Computed values

MgCuGaSe3 [Cm] by PET-MAD-S 1.6 (machine-learned potential) (remark: without LO-TO splitting) → top zone-centre optical mode 300 1/cm
Zr₃TiBi₂Sb₂ [#156] by PET-OMat-S (machine-learned potential) → formation energy per atom -0.40 eV/atom
NbPdAl [I4mm] by SevenNet-l3i5 (machine-learned potential) → elastic constant C44 67.95 GPa, Voigt-Reuss-Hill Poisson ratio ν_VRH 0.399, longitudinal sound velocity v_l (polycrystalline) 5.279 km s⁻¹, S-wave velocity of the polycrystalline material 2.164 km s⁻¹, Debye temperature from elastic constants 289.3 K
NbAl [#11], lattice parameters set to VAl values by GGA-PBEsol → DOS near E_F (about ±0.2 eV) 0.592 states/eV per atom, ⟨v_F⟩ 3.994 10⁵ m/s, Drude plasma energy ħω_p averaged over directions 5.229 eV, bulk resistivity × MFP, directional mean 9.297 10⁻¹⁶ Ω m²
SrCaS₂ [#166], under biaxial strain of +3% in the (101̄0) plane, other dimensions fixed by HSE → calculated lowest direct bandgap 4.167 eV
In4LaY [F-43m] by HSE → formation energy per atom -0.54 eV/atom
In₂GaAlP₄ [#115] by r²SCAN → volume 22.9 Å3/atom
dihafnium silicide [#140], +1.2% equibiaxial strain in (001) by BEEF-vdW → lowest optical phonon frequency at Γ (imaginary shown as negative) 106.5 1/cm
YBiO₄ [#141] by MACE-MPA-0 (machine-learned potential) (remark: without LO-TO splitting) → top zone-centre optical mode 600 1/cm
YPt₆B₂ [#191] by SevenNet-0 (machine-learned potential) → Voigt–Reuss–Hill shear modulus 24.82 GPa, Young's modulus E in the Hill approximation 71.17 GPa, elastic constant C11 249.4 GPa, elastic constant C12 158.8 GPa, elastic constant C13 124.8 GPa, elastic constant C33 291.1 GPa
YSc₂InN₄ [#111] by PET-MAD-S 1.6 (machine-learned potential) → formation energy per atom -1.38 eV/atom
ZnHfN₂ [#156], external pressure of 20 GPa by GGA-PBEsol → volume 11.0 Å3/atom
RbScIn₂I₆ [#146] by HSE → calculated energy gap 2.61 eV
HfNb2V3N6 [P312] by r²SCAN (remark: doubtful) → DOS near E_F (about ±0.4 eV) 0.271 states/eV per atom, spin polarisation near the Fermi level -35.49 %, largest local magnetic moment (spin contribution) 1.540 μ_B
Cu2ZnSnS4 [I-42m], -1.5% uniaxial strain along [100] by AM05 (remark: doubtful: the gap is so narrow that the bands may be crossed or inverted) → calculated lowest direct bandgap 0.068 eV
KAuBr₂ [#194], lattice parameters set to KAuCl₂ values by AM05 (remark: without LO-TO splitting) → top zone-centre optical mode 275 1/cm
MgCd₂Se₃ [#36], +1% equibiaxial strain in (001) by GGA-PBEsol → total energy per atom referenced to zero strain 1.335 meV atom⁻¹, average in-plane stress (tensile positive) 0.775 GPa
CaO₃ [#41] by GGA-PBEsol → volume 11.9 Å3/atom
palladium monogermanide [#129] by HSE → DOS near E_F (about ±0.2 eV) 0.191 states/eV per atom, ⟨v_F⟩ 9.265 10⁵ m/s
w-BN [P63mc], +0.75% shear strain between [11-20] and [1-100] by DD-r²SCANH → calculated energy gap 7.39 eV; vs measured: unstrained BN (hexagonal, P63/mmc): band gap = 5.9 eV (direct)
Y₂MoAl₃ [#166], lattice parameters set to Sc₂MoAl₃ values by HSEsol+SOC → calculated energy gap 0.00 eV
La₂TeS [#166] by GGA-PBEsol → formation energy per atom -1.93 eV/atom
LiAl₃As₂Se₂ [#115] by GGA-PBEsol → elastic constant C13 36.60 GPa, elastic constant C33 68.42 GPa, elastic constant C44 25.32 GPa, Voigt-Reuss-Hill Poisson ratio ν_VRH 0.292, longitudinal sound velocity v_l (polycrystalline) 4.859 km s⁻¹, S-wave velocity of the polycrystalline material 2.632 km s⁻¹
CaLaMg₄ [#71] by GGA-PBEsol → formation energy per atom -0.04 eV/atom
YAlO3 [P21/m] by optB88-vdW → volume 13.8 Å3/atom; vs measured: YAlO3 (P63/mmc): volume = 12.34 Å³/atom (diffraction)
LaIrSb₂ [#129] by r²SCAN → volume 25.1 Å3/atom
TaCu₂In [#225] by r²SCAN → formation energy per atom 0.19 eV/atom
KY₂FeO₆ [#148] by GGA-PBEsol → lowest optical phonon frequency at Γ (imaginary shown as negative) 96.21 1/cm
SbSeS [#8] by rVV10 (remark: doubtful: the cell and its end members may not have kept one structure) → mixing energy relative to SbSe₂ and SbS₂ in the C2/m structure 9.011 meV atom⁻¹
PbHg3SeTe3 [R3m] by GGA-PBEsol → volume 35.5 Å3/atom
YAgGe2S4 [P2/m] by r²SCAN (remark: without LO-TO splitting) → top zone-centre optical mode 294 1/cm
sulfuryl chloride [#43], external pressure of 4 GPa by rVV10 → volume 17.5 Å3/atom